PBE gives Co₃Ni₂Si₁₀ [C2/m, #12] (+2% uniaxial strain along [001]) a V/N of 13.2 Å3/atom.
SevenNet-0+D3(BJ) (machine-learned potential) predicts that Li3SrAlTe4 [P-43m] has a V/N of 30.3 Å3/atom.
MACE-MPA-0 (machine-learned potential) predicts that W4N3 [I4/mmm] has a V/N of 11.0 Å3/atom.
PET-OMat-S (machine-learned potential) predicts that K₂PtSeS [Pmmm, #47] (-0.8% biaxial strain in the (001) plane) has a V/N of 26.2 Å3/atom.
CHGNet 0.3.0+D3(BJ) (machine-learned potential) gives ZrSnSSe₃ [P3m1, #156] a V/N of 23.8 Å3/atom.
PBE predicts that ScInGa₂N₄ [Pm, #6] has a V/N of 13.4 Å3/atom.
PBE+U predicts that LiCdMnF₆ [C2/c, #15] has a V/N of 12.8 Å3/atom.
PBEsol gives Hf₃Al₃C₅ [P6₃/mmc, #194] a V/N of 11.7 Å3/atom.
PBE gives tetragonal LaNbO₄ (+1.5% biaxial strain in the (001) plane) a V/N of 14.6 Å3/atom. Experiment gives unstrained LaNbO4 (C2/c) a volume of 13.95 Å³/atom (diffraction).
PBE predicts that NiGa₄ [I4/mmm, #139] has a V/N of 17.4 Å3/atom.
PBEsol+SOC predicts that Cd₂SSe [P4/mmm, #123] (-0.8% uniaxial strain along [001]) has a V/N of 20.9 Å3/atom.
PET-OMat-S (machine-learned potential) gives SnSi₄C₅ [R3m, #160] a V/N of 11.6 Å3/atom.
PBEsol gives TiMoSi₄ [Amm2, #38] a V/N of 13.8 Å3/atom.
r2SCAN predicts that Ga₂AlAs₂Sb [Imm2, #44] has a V/N of 24.8 Å3/atom.
CHGNet 0.3.0 (machine-learned potential) predicts that WSiC2 [P63mc] (+1.5% uniaxial strain along [11-20]) has a V/N of 11.6 Å3/atom.
GFN1-xTB (tight binding) predicts that wurtzite GaN [P63mc] (at 3 GPa) has a V/N of 12.6 Å3/atom. As measured, GaN (P63mc) at ambient pressure has a volume of 11.52 Å³/atom (diffraction).
LDA predicts that CoNi₂Si₆ [Immm, #71] (+3% biaxial strain in the (001) plane) has a V/N of 12.9 Å3/atom.
PW91 predicts that MgZnO₂ [P3m1, #156] (+1% biaxial strain in the (0001) plane) has a V/N of 12.4 Å3/atom.
vdW-DF2 gives Mo₂Pt₃Pd [Pmm2, #25] (+1% biaxial strain in the (001) plane) a V/N of 16.9 Å3/atom.
LAK gives TiWN₂ [P6̄m2, #187] (at 7.5 GPa) a V/N of 9.9 Å3/atom.
PBEsol+D3(BJ)-ATM predicts that Mo₃ReS₈ [P6̄m2, #187] has a V/N of 16.3 Å3/atom.
rigid-ion Morse (force field) predicts that GeSi₃O₈ [C2, #5] (-0.8% biaxial strain in the (001) plane) has a V/N of 14.2 Å3/atom.
CHGNet 0.3.0 (machine-learned potential) predicts that InC [P6₃/mmc, #194] has a V/N of 16.4 Å3/atom.
PBE predicts that V3InO6 [R3] (no spin) has a V/N of 22.7 Å3/atom.